Calculated properties

HSE06+D3(BJ) run on antifluorite lithium selenide, neutral interstitial Se, 48-atom cell finished: calculated widest gap near the Fermi level = 3.100 eV, calculated gap between filled and empty levels = 3.100 eV
HSE06@PBE run on stibiocolumbite (SbNbO₄), substitutional Sn on the Sb site, 12.5% Sn finished: calculated widest gap near the Fermi level = 1.796 eV, calculated gap between filled and empty levels = 1.164 eV, net spin moment of the cell = 1 μB, largest spin moment on one atom = 0.256 μB [measured: undoped SbNbO4 (Pna21): band gap 3.12 eV (powder)]
r2SCAN run on ordered Ga₀.₂Al₀.₈As₀.₆Sb₀.₄ (space group Cm) finished: calculated widest gap near the Fermi level = 1.206 eV, calculated gap between filled and empty levels = 1.206 eV
LDA run on carbon (C), free-standing 2D crystal finished: calculated widest gap near the Fermi level = 0.483 eV, calculated gap between filled and empty levels = 0.000 eV
BLYP run on rhombohedral aluminum carbide, under -1.5% of biaxial strain in the (0001) plane finished: calculated widest gap near the Fermi level = 1.572 eV, calculated gap between filled and empty levels = 1.572 eV [measured: unstrained Al4C3 (R-3m): band gap 2.0 eV (approximate value)]
r2SCAN run on FeSi-type ruthenium monosilicide (space group P2₁3) finished: calculated widest gap near the Fermi level = 0.303 eV, calculated gap between filled and empty levels = 0.303 eV [measured: band gap 0.31 eV (activated resistivity)]
r2SCAN+rVV10 run on ordered W₀.₅Mo₀.₅Te₁.₂₅S₀.₂₅Se₀.₅ (space group Cm), substitutional Sb on the Te site (site 4 of 5), 1 in 10 (remark: doubtful: the moment doesn't fit the electron count, so bands are partly filled on this k-mesh) finished: calculated widest gap near the Fermi level = 0.538 eV, calculated gap between filled and empty levels = 0.000 eV
PBE+D3 run on 1T-tin disulfide, under +1.6% of biaxial strain in the (0001) plane finished: calculated widest gap near the Fermi level = 1.021 eV, calculated gap between filled and empty levels = 1.021 eV [measured: unstrained SnS2 (hexagonal, P-3m1): band gap 2.3 eV]
PBE run on ordered Al₁.₅Ga₀.₅O₃ (space group Cm), substitutional N on the O site (site 3 of 6), 1 in 24 finished: calculated widest gap near the Fermi level = 3.074 eV, calculated gap between filled and empty levels = 0.643 eV [measured: Al1.5Ga0.5O3 (alloy, R-3c): band gap 7.88 eV (film, XPS energy-loss onset)]
r2SCAN run on MgCdPI (space group P3m1), neutral P antisite on the I site, under -1% of biaxial strain in the (0001) plane (on the ordered crystal's own axes), 36-atom cell (remark: doubtful: the moment doesn't fit the electron count, so bands are partly filled on this k-mesh) finished: calculated widest gap near the Fermi level = 0.947 eV, calculated gap between filled and empty levels = 0.000 eV
PBE+D3(BJ) run on Sb₂Se₂Te (space group R-3m), substitutional Ge on the Sb site, under +3% of biaxial strain in the (0001) plane (on the ordered crystal's own axes), 1 in 14 finished: calculated widest gap near the Fermi level = 0.203 eV, calculated gap between filled and empty levels = 0.000 eV
PBE+D3(BJ) run on ordered Ge₁.₅Si₁.₅N₄ (space group P-6) finished: calculated widest gap near the Fermi level = 3.307 eV, calculated gap between filled and empty levels = 3.307 eV